compound; space group; case; theory; result; lab value
Al2As3In2P; #160; -1.6% biaxial strain parallel to (11-20); r2SCAN meta-GGA; "lattice constant a 3.791 Å; lattice constant c 37.44 Å; density 5.673 g/cm³; mean distance to the nearest neighbour 2.642 Å; shortest distance from P to its first shell of neighbours 2.512 Å; longest distance from P to its first shell of neighbours 2.795 Å"; -
α-trigermanium tetranitride; -; -; DFT (PBEsol); "lattice constant a 8.224 Å; lattice constant c 5.947 Å; density 5.223 g/cm³; mean distance to the nearest neighbour 1.834 Å; shortest distance from N to its first shell of neighbours 1.827 Å; longest distance from N to its first shell of neighbours 1.851 Å"; a = 8.196, c = 5.93 Å (α), density = 5.25 g/cm³ (α)
Hf3N5Zr2; #71; -; DFT (PBEsol); "lattice constant a 3.189 Å; lattice constant b 4.514 Å; lattice constant c 16.00 Å; density 11.36 g/cm³; mean distance to the nearest neighbour 2.235 Å"; -
BaCdSe2; #166; pressure: 6 GPa; DFT (PBE); "lattice constant a 4.298 Å; lattice constant c 20.03 Å; density 6.337 g/cm³; mean distance to the nearest neighbour 2.925 Å; mean distance from the Cd site to its 6 nearest neighbours 2.850 Å"; -
S7SeSn4; #160; +2.4% biaxial strain parallel to (0001); DFT (PBEsol); "lattice constant a 7.572 Å; lattice constant c 17.71 Å; density 4.409 g/cm³; mean distance to the nearest neighbour 2.591 Å; shortest distance from Se to its first shell of neighbours 2.718 Å; longest distance from Se to its first shell of neighbours 2.718 Å"; -
MoW7; #115; [110] axis strained uniaxially by +1%; r2SCAN meta-GGA; "lattice constant a 5.077 Å; lattice constant c 5.035 Å; density 17.69 g/cm³; mean distance to the nearest neighbour 2.603 Å; shortest distance from Mo to its first shell of neighbours 2.518 Å; longest distance from Mo to its first shell of neighbours 3.120 Å"; -
BiInSb2Te6; Cm; -1% uniaxial strain along [010]; PBE+D3(BJ); "lattice constant a 20.15 Å; lattice constant b 4.267 Å; lattice constant c 7.407 Å; density 7.007 g/cm³; mean distance to the nearest neighbour 3.001 Å; shortest distance from Sb to its first shell of neighbours 2.942 Å"; -
Ba2O9SrTi3; #99; +1.2% biaxial strain parallel to (001); DFT (PBEsol); "lattice constant a 3.992 Å; lattice constant c 11.87 Å; density 5.705 g/cm³; mean distance to the nearest neighbour 2.100 Å; shortest distance from Ti to its first shell of neighbours 1.834 Å; longest distance from Ti to its first shell of neighbours 2.129 Å"; -
lithium iron(III) diphosphate; #4; -3% biaxial strain parallel to (001); DFT (PBEsol); "lattice constant a 4.715 Å; lattice constant b 7.869 Å; lattice constant c 7.133 Å; density 3.156 g/cm³; mean distance to the nearest neighbour 1.603 Å; shortest distance from O to its first shell of neighbours 1.518 Å"; LiFeP2O7 (P21): a = 4.809, b = 8.057, c = 6.928 Å (neutron powder diffraction, on the paper's own axes)
F18Fe2K9Ti; #164; -; PBE+U; "lattice constant a 6.280 Å; lattice constant c 16.92 Å"; -
Co4Fe2MnNi5; #47; [001] axis strained uniaxially by +2.4%; DFT (PBEsol); "lattice constant a 3.466 Å; lattice constant b 3.468 Å; lattice constant c 10.62 Å; density 9.048 g/cm³; mean distance to the nearest neighbour 2.452 Å; shortest distance from Fe to its first shell of neighbours 2.452 Å"; -
MoTa2VO8; Cm; -0.5% biaxial strain in the (001) plane; DFT (PBE); "lattice constant a 12.21 Å; lattice constant b 3.991 Å; lattice constant c 6.756 Å; density 6.699 g/cm³; mean distance to the nearest neighbour 1.925 Å; shortest distance from Mo to its first shell of neighbours 1.773 Å"; -